B₂NSb, two-dimensional (2D) nanosheet, +0.75% in-plane biaxial strain by LDA (remark: doubtful: the gap is so narrow that the bands may be crossed or inverted) -> computed bandgap energy 0.11 eV
C₄H₉NO₄Se in Pc, under 3 GPa pressure by r²SCAN+D3(BJ) -> length of lattice vector a 6.558 Å, cell length b 4.706 Å, c-axis length 11.77 Å, theoretical density 2.193 g/cm^3, average distance from each atom to its closest neighbor 1.152 Å, shortest center-to-vertex distance in the Se coordination polyhedron 1.929 Å
Zn₄Hg₂S₅Se in P3m1 by PET-OMat-S (machine-learned potential) (remark: without LO-TO splitting) -> maximum zone-center phonon frequency (no LO-TO splitting) 322 cm⁻¹
Nb₈Co₄SnSb₃ in Cm, -3.6% biaxial strain parallel to (100), zero out-of-plane strain by HSE06 -> computed bandgap energy 0.00 eV
Li₂MgBeN₂ in R3m by PBEsol+SOC -> CBM effective mass 0.38 m₀
Lu₂Zr₂S₇ in Fd3̄m by PBEsol -> bulk modulus K 84 GPa
MnCd₂ in P4/mmm by LDA (remark: not the ground state) -> volume 19.7 Å^3/atom
PdPtNi6 in P-6m2, spins ferromagnetic by PBEsol -> density of states within about 0.2 eV of the Fermi energy 1.858 states/eV per atom, spin polarization around the Fermi energy -80.11 %, largest atomic spin magnetic moment 0.699 Bohr magnetons
InS in Pnnm, shear strain of +3.38% between the [010] and [100] directions by LDA (remark: doubtful: it relaxed to a cell whose proportions differ from the given one's by over 8%) -> median optical transition energy E_med 3.739 eV, energy relative to the unstrained structure 2.887 meV/atom, τ_shear 1.239 GPa
Na₃SbO₄ in I4̄3m by PBEsol+D3(BJ) -> volume 12.7 Å^3/atom; vs experimental value: Na3SbO4 (P2/c): volume = 12.21 Å³/atom (diffraction)
CFN in I4mm by N12 -> direction-averaged optical dielectric constant 1.851, orientationally averaged refractive index in the long-wavelength limit 1.361, linear birefringence (e-ray index minus o-ray index) 0.207
ZnPb₃O₄ in Amm2 by vdW-DF3-opt2 -> computed bandgap energy 0.55 eV
Ga₂TeS in P3m1, P3m1 ordering, 33% unlike pairs by r²SCAN+D3(BJ) -> volume 25.9 Å^3/atom
MnB in Cmcm, +1.6% biaxial strain parallel to (010), zero out-of-plane strain by PBEsol -> density of states within about 0.2 eV of the Fermi energy 0.562 states/eV per atom, mean magnitude of the group velocity on the Fermi surface 2.721 10⁵ m/s, spin polarization around the Fermi energy 10.99 %, largest atomic spin magnetic moment 1.680 Bohr magnetons, energy relative to the unstrained structure 7.903 meV/atom, avg. in-plane stress (+ = tension) 9.678 GPa
PdPtZnTe₆ in P312, in the PdPtNiTe₆ lattice by r²SCAN -> density of states within about 0.2 eV of the Fermi energy 0.443 states/eV per atom
WCrSi3C5 in P3m1 by GAM (remark: doubtful: it includes the strain energy of another functional's geometry) -> ΔEf 0.49 eV atom⁻¹